Pd2MgPr2 (P4/mbm) by r²SCAN → calculated density 7.06 g/cm^3, energy above the convex hull of competing phases 5 meV atom⁻¹, electronic density of states at the Fermi level N(EF) 0.64 per eV per atom
IrRu2 (Cmcm), (021) surface by r²SCAN → work function 4.70 eV
Cr4GeS8 (F-43m) by r²SCAN, for its lowest face → E_surf 0.36 J/m2, ionisation potential (IP) of the facet 5.63 eV
Sn3TeSe2 (P-3m1) by vdW-DF3-opt2 → total magnetic moment per atom 0.00 Bohr magnetons per atom
indium niobate (C2/m) by r²SCAN → calculated E_gap 3.97 eV
Ag32IrSc31 (Im-3m) by r²SCAN → calculated density 6.62 g/cm^3, energy above the convex hull of competing phases 34 meV atom⁻¹, atomisation energy per atom 3.76 eV atom⁻¹, electronic density of states at the Fermi level N(EF) 0.73 per eV per atom
Ca3Al2O6 (P21) by r²SCAN → formation energy from the elements -3.22 eV atom⁻¹; vs experiment: Ca3Al2O6 (Pa-3): formation enthalpy = -3.355 eV/atom (298 K)
MoHfSb4 (Cm) by r²SCAN+rVV10 → G 70 GPa, E 171 GPa
Pb2Rb2O3 (I213) by HSE → calculated smallest valence-to-conduction band separation at the same k-point 2.51 eV
Zn3Mo2O9 (P21/m), (101) surface by HSE06, as a correction to r²SCAN (remark: about 1.2 eV more on a face of like energy) → electron affinity χ calculated with HSE06 3.25 eV, HSE06 ionization potential 8.05 eV
Y2SrF8 (C2/m) by PBEsol ΔSCF, scaled to measurement → estimated E_abs (Ce³⁺, lowest 4f→5d) 3.97 eV
tetragonal Nb4N3, (100) surface by GGA-PBEsol → work function 3.25 eV